| Compound | Space group | Case | Functional | Remark | Result | measured |
|---|---|---|---|---|---|---|
| strontium platinum zinc germanide Sr2Pt3ZnGe4 | #115 | - | HSE12 | - | calculated band gap 0.0 eV | - |
| strontium calcium gold silicide SrCaAu2Si2 | #164 | - | HSE06 | - | calculated band gap 0.0 eV | - |
| GeBiSbSe4 | #8 | - | WC | doubtful: it includes the strain energy of another functional's geometry | energy relative to the Pm order with 67% unlike pairs 2.131 meV/atom | - |
| C20H10N4O2 | #2 | - | HSE06+D3(BJ) | - | calculated band gap 1.9 eV | - |
| Pd-Cu-Sn compound Pd2CuSn | #47 | - | r2SCAN | - | density of states within about 0.4 eV of the Fermi level 0.446 states/eV per atom; energy relative to the Pmma structure 3.10 meV/atom | - |
| spinel Mg2GeO4 | - | - | HSEsol | - | mean electron mass 0.35 electron masses | - |
| half-Heusler MnPtSn | F-43m | - | HSE03 | - | net moment 1.4 μB per atom | saturation moment per atom = 1.17 μB (C1b) |
| SiTe2 | #140 | pressure: 1.5 GPa | LDA | - | density of states within about 0.2 eV of the Fermi level 0.457 states/eV per atom | - |
| Ta3Cd2 | I4/mmm | - | PBEsol | - | energy of formation 0.2 eV per atom | - |
| chromium molybdenum nitride Cr4MoN3 | #194 | - | r2SCAN | not the ground state; doubtful | volume 11 Å³ per atom | - |
| SeO2 | #225 | - | PBEsol+D3(BJ) | doubtful: it includes the strain energy of another functional's geometry | energy relative to the P1 structure 484.5 meV/atom | - |
| Ta-Nb-W-Mo compound TaNb3W2Mo6 | #71 | - | r2SCAN | - | volume 16 Å³ per atom | - |
| BaGa | P-1 | - | HSE06 | - | calculated band gap 0.0 eV | - |
| gallium aluminum phosphide Ga4AlP5 | #119 | - | r2SCAN | - | median energy of the optical transitions 4.975 eV | - |
| Pt-Co-Cu-Al compound Pt4CoCuAl6 | #139 | under biaxial strain of +1% in the (001) plane | PET-OMAD-S (machine-learned potential) | - | energy relative to the unstrained cell 0.999 meV/atom; mean in-plane stress, positive in tension 1.245 GPa | - |
| Hf9Cd3CN2 | #164 | - | HSE06 | - | density of states within about 0.4 eV of the Fermi level 0.391 states/eV per atom | - |
| Bi4As2S3 | #164 | - | rVV10 | - | volume 28 Å³ per atom | - |
| CoPt2Ni9 | P-3m1 | -0.5% biaxial strain in the (0001) plane | HSE06 | - | density of states within about 0.4 eV of the Fermi level 0.298 states/eV per atom; spin polarisation near the Fermi level -37.97 %; largest spin moment on one atom 2.087 μB | - |
| yttrium chromium aluminum oxide Y2CrAlO6 | #123 | - | HSE06 | not the ground state | elastic constant C44 112.2 GPa; largest spin moment on one atom 2.445 μB; Poisson's ratio (Hill average) 0.247; longitudinal speed of sound in a polycrystal 8.359 km/s; transverse speed of sound in a polycrystal 4.845 km/s; elastic Debye temperature 733.5 K | - |
| C3H6N8 | #2 | pressure: 2 GPa | r2SCAN+rVV10 | - | volume 8 Å³ per atom | C3H6N8 (P-1) at ambient pressure: volume = 8.57 Å³/atom (150 K, diffraction) |
| hcp Mg | P63/mmc | +3% biaxial strain in the (0001) plane | PET-OMat-S (machine-learned potential) | - | energy relative to the unstrained cell 7.764 meV/atom; mean in-plane stress, positive in tension 1.724 GPa | - |
| calcium nickel silicide CaNiSi2 | #194 | - | r2SCAN+rVV10 | - | volume 17 Å³ per atom | - |
| Mg-Pd-Au compound MgPdAu6 | #139 | - | BLYP | doubtful: it includes the strain energy of another functional's geometry | energy of formation -0.2 eV per atom | - |
| Si3Se4 | C2/m | - | PET-OMAD-S (machine-learned potential) | - | volume 20 Å³ per atom | - |